DFT results

Formula & Symmetry & Case & experiment & Method & Remark & Result \\
\hline
orthorhombic SrTaNO$_2$ & Ima2, No. 46 & - & SrTaNO2 (tetragonal perovskite, I4/mcm): band gap = 2.1 eV (powder, diffuse reflectance) & hybrid DFT (HSE06) & - & calculated smallest direct gap 1.801 eV \\
tetragonal Na$_4$OBr$_2$ & I4/mmm, No. 139 & - & - & HSE06+BSE & - & binding energy of the first direct exciton 0.700 eV; spectral position of the lowest-energy bright exciton 2.714 eV; n(589 nm) with excitonic effects 1.906 \\
hexagonal Ta$_3$NbN$_4$ & P-6m2, No. 187 & - & - & DFT (r2SCAN) & - & a-axis lattice constant 2.940 Å; lattice constant c 11.53 Å; density ρ 13.30 g/cm3; mean nearest-neighbour (NN) spacing 2.223 Å \\
tetragonal MgZn$_2$WAs$_4$ & I-42m, No. 121 & - & - & SOGGA11 & - & heat of formation -0.01 eV atom⁻¹ \\
RbK2NaBr4 & P2/m & +1.5% biaxial strain in the (001) plane & - & r2SCAN+D3(BJ)-ATM & - & static dielectric constant ε$_0$ 6.5 \\
Ag3SeF & R3 & - & - & DFT (PBEsol) & without LO-TO splitting & ω$_{max}$(Γ) 275 cm-1 \\
tetragonal TiIr$_5$P & P4/mmm, No. 123 & in the unit cell of TiPt$_5$P & - & DFT (PBEsol) & - & lowest optical phonon frequency at Γ (imaginary shown as negative) 84.63 cm-1 \\
tetragonal CaZn$_2$GeSi & I-4m2, No. 119 & - & - & SevenNet-0 (machine-learned potential) & - & average volume per atom 19.2 A^3/atom \\
RuPdAlGa & Pmmm & - & - & hybrid DFT (HSE06) & doubtful: it includes the strain energy of another functional's geometry & heat of formation -0.87 eV atom⁻¹ \\
monoclinic RbLiMg$_3$O$_4$ & Cm, No. 8 & - & - & HISS & - & effective mass of electrons 0.41 m_0 \\
rhombohedral ZnCd$_3$Te$_4$ & R3m, No. 160 & - & - & HSE12s & - & calculated smallest direct gap 1.636 eV \\
tetragonal ZrNbCO & P4/mmm, No. 123 & in the unit cell of ZrNbCN & - & PBEsol+DMFT & - & largest paramagnetic-state d-shell local moment at long times 0.090 μB; instantaneous d-shell moment (maximum over sites) 1.636 μB; quasiparticle mass enhancement 1/Z 1.053 \\
tetragonal Hf$_2$WPd & P4/mmm, No. 123 & - & - & hybrid DFT (HSE06) & - & lowest optical phonon frequency at Γ (imaginary shown as negative) 87.92 cm-1 \\
orthorhombic PbSiC & Imm2, No. 44 & - & - & DFT (r2SCAN) & doubtful: the k-mesh, or the interpolation on it, may be too coarse; without LO-TO splitting & ω$_{max}$(Γ) 648 cm-1 \\
tetragonal Fr$_2$BaCl$_4$ & I4/mmm, No. 139 & - & - & r2SCAN+SOC & - & heat of formation -2.45 eV atom⁻¹ \\
monoclinic Ca$_2$Nb$_2$O$_7$ & C2/m, No. 12 & - & Ca2Nb2O7 (P21): static permittivity = 45 (298 K, approximate, at 50 MHz) & r2SCAN+D3(BJ) & - & static dielectric constant ε$_0$ 10.9 \\
tetragonal Pd$_2$InSn & P4/mmm, No. 123 & - & - & DFT (PBEsol) & without LO-TO splitting & ω$_{max}$(Γ) 162 cm-1 \\
trigonal NbWMoO$_9$ & P3m1, No. 156 & - & - & DFT (r2SCAN) & - & average volume per atom 14.4 A^3/atom \\
tetragonal TiAu$_2$ & I4/mmm, No. 139 & uniaxial [100] strain of +0.8% & unstrained TiAu2 (I4/mmm): volume = 16.74 Å³/atom (diffraction) & MACE-MPA-0 (machine-learned potential) & - & average volume per atom 17.2 A^3/atom \\
tetragonal MgScNO & P4/mmm, No. 123 & under 10 GPa & - & hybrid DFT (HSE06) & - & calculated bandgap 1.90 eV \\
oxide argyrodite Li$_6$PO$_5$Br & - & - & - & HSE06+BSE & - & binding energy of the first direct exciton 0.839 eV; spectral position of the lowest-energy bright exciton 6.126 eV; n(589 nm) with excitonic effects 1.784 \\
monoclinic SrPtP$_2$ & P2/m, No. 10 & - & - & DFT (PBEsol) & without LO-TO splitting & ω$_{max}$(Γ) 393 cm-1 \\
monoclinic Sr$_2$HfPtO$_6$ & C2/m, No. 12 & +3% equibiaxial strain in (001) & - & DFT (r2SCAN) & without LO-TO splitting & ω$_{max}$(Γ) 782 cm-1 \\
InGa2N2As & Imm2 & -1.5% biaxial strain in the (001) plane & - & DFT-LDA & - & average volume per atom 15.5 A^3/atom \\
orthorhombic Y$_2$NiAg & Amm2, No. 38 & in the unit cell of Y$_2$PtAg & - & PET-OMat-S (machine-learned potential) & - & lowest optical phonon frequency at Γ (imaginary shown as negative) 83.22 cm-1 \\
orthorhombic Sb2Se3 & Pnma & -3% biaxial strain in the (010) plane & unstrained Sb2Se3 (orthorhombic, Pnma): smallest direct gap = 1.17 eV (298 K) & PBEsol+D3(BJ) & - & calculated smallest direct gap 0.799 eV \\
Ni2Pd7 & Fmmm & - & - & hybrid DFT (HSE06) & - & near-Fermi-level density of states (DOS, window half-width ≈ 0.4 eV) 0.392 states/eV per atom; spin polarization near the Fermi level -37.11 %; maximum site-projected spin moment 1.432 μB \\
orthorhombic In$_4$GaAsSb$_4$ & Imm2, No. 44 & under 3 GPa & - & PBE0 & - & calculated smallest direct gap 1.047 eV \\
La3InS6 & R3 & - & - & DFT (PBEsol) & - & heat of formation -1.71 eV atom⁻¹ \\
tetragonal CaLa$_2$Cu & P4mm, No. 99 & - & - & DFT (r2SCAN) & - & in-plane ρ$_0$ × λ (⊥ c) 17.18 10⁻¹⁶ Ω m²; ρλ figure of merit for c-axis transport 24.88 10⁻¹⁶ Ω m² \\
rhombohedral La$_3$FeBi & R3m, No. 160 & +1% equibiaxial strain in (0001) & - & vdW-DF3-opt1 & - & calculated bandgap 0.00 eV \\
tetragonal In$_7$NP$_6$ & I-4m2, No. 119 & - & - & PET-OMAD-S (machine-learned potential) & - & lowest optical phonon frequency at Γ (imaginary shown as negative) 41.12 cm-1 \\